Simulation summary

With PET-OMAD-S (machine-learned potential), we obtain for B12P6As3Bi2Sb (Pm) a polycrystalline transverse sound velocity of 4.189 km s⁻¹ and a θD^el of 576.4 K.

With GGA-PBE, we obtain for Al2NP (#160) (remark: doubtful: it includes the strain energy of another functional's geometry) a formation energy from the elements of -0.68 eV/atom.

With PET-OMat-S (machine-learned potential), we obtain for Pt3CoGe2Si2 (#6) a volume of 15.1 Å3/atom.

Calculations on BaTeS2 (#113) with GGA-PBEsol yield an elastic constant C44 of 34.72 GPa, a largest normal-mode wavenumber at the simulation cell's Brillouin-zone center of 290.4 cm-1, an isotropic Poisson ratio (VRH) of 0.198, a longitudinal wave velocity of the polycrystalline aggregate of 3.932 km s⁻¹, a polycrystalline transverse sound velocity of 2.412 km s⁻¹ and a θD^el of 269.3 K.

When Li3N (P6/mmm) is measured, the volume is 11.36 Å³/atom (diffraction). Calculations on Li3N (P6/mmm) with r²SCAN+D3(BJ) yield a volume of 10.8 Å3/atom.

With PET-OMat-S (machine-learned potential), we obtain for gallium at the aluminum position in InAlO3 (#161) (1/8 substitution) a substitution energy E_sub of 2.96 eV.

Measurements on WS2 (R3m) find an electron affinity of 3.62 eV (film, 1 layer, inverse photoemission with UPS). With GGA-PBE, we obtain for a 2D sheet of WS2 (#194) (3-layer) an electron affinity χ of 4.01 eV.

Calculations on a 2D sheet of ordered HfTaS2Te0.5Se1.5 with GGA-PBE yield a theoretical E_gap of 0.00 eV.

As measured, NiSi (Pnma) has a work function of 4.82 eV. With GGA-PBEsol, we obtain for the (010) face of NiSi (#59) (t_film = 6.5 Å) a vacuum work function of 4.90 eV.

Calculations on YGe2TaO8 (#82) with SevenNet-0 (machine-learned potential) yield a formation energy from the elements of -2.42 eV/atom.

Calculations on a neutral Zr-on-Ta antisite (next to 4 Si, 7 Ta and 4 Zr) in ZrTa3Si2 (Pmc21) (24-atom cell, from the pure elements) with PET-MAD-S 1.6 (machine-learned potential) yield an E_form of -0.24 eV.

With PET-OMAD-S+D3(BJ) (machine-learned potential), we obtain for In5GaSe6 (#8) a volume of 26.6 Å3/atom.

Calculations on the (010) face of Na2ZnGeO4 (#12) (t_film = 6.1 Å) with GGA-PBE yield an electron affinity χ of 2.88 eV.

Calculations on the (010) face of orthorhombic NiGe (t_film = 5.1 Å) with DFT-LDA yield a DOS within ~0.4 eV of EF of 0.527 states/eV per atom.

With GGA-PBE, we obtain for the (001) face of MgAg2 (#63) (t_film = 11.9 Å) (remark: doubtful: the k-mesh, or the interpolation on it, may be too coarse) a vacuum work function of 4.28 eV.

Calculations on the (10-10) surface of Ti2NbAl3 (P-3m1) (7.8 Å film) with MACE-MPA-0 (machine-learned potential) yield a specific surface energy of 1.67 J m-2.

With PET-OMat-S+D3(BJ) (machine-learned potential), we obtain for CdHg5S6 (#157) a bulk modulus of 56 GPa.

With LAK, we obtain for the (001) face of KSbS2 (#15) (t_film = 11.7 Å) a VBM depth below vacuum of 4.87 eV.

With GGA-PBEsol, we obtain for Ti2TaWN4 (#156) a DOS within ~0.4 eV of EF of 0.400 states/eV per atom.

As measured, Si0.5Ge0.5 (alloy, amorphous) has an optical gap of 1.43 eV (film, hydrogenated a-Si,Ge:H, about 50 at.% Ge, magnetron sputtered, Tauc plot). Calculations on the (110) face of zinc-blende Si0.5Ge0.5 (d_slab = 9.8 Å, hydrogen termination) with optB88-vdW yield a theoretical E_gap of 1.22 eV.

As measured, GaSe (phase not stated) has an electron affinity of 3.35 eV. With r²SCAN+D3(BJ), we obtain for a sheet of gamma-GaSe (R3m) (1 layer) an electron affinity χ of 3.49 eV.

Measurements on GaN (P63mc) find an ionisation energy of 7.5 eV (p-type; sum of electron affinity and band gap). Calculations on the (110) face of zinc-blende GaN (t_film = 11.3 Å) with PBE0@PBE yield a VBM depth below vacuum of 6.99 eV.

Calculations on Ti3Pd5 (#123) with PET-OMAD-S (machine-learned potential) yield a formation energy from the elements of -0.63 eV/atom.

With GGA-PBE, we obtain for Cu3InGa2S3Se3 (#157) a DOS within ~0.4 eV of EF of 0.263 states/eV per atom.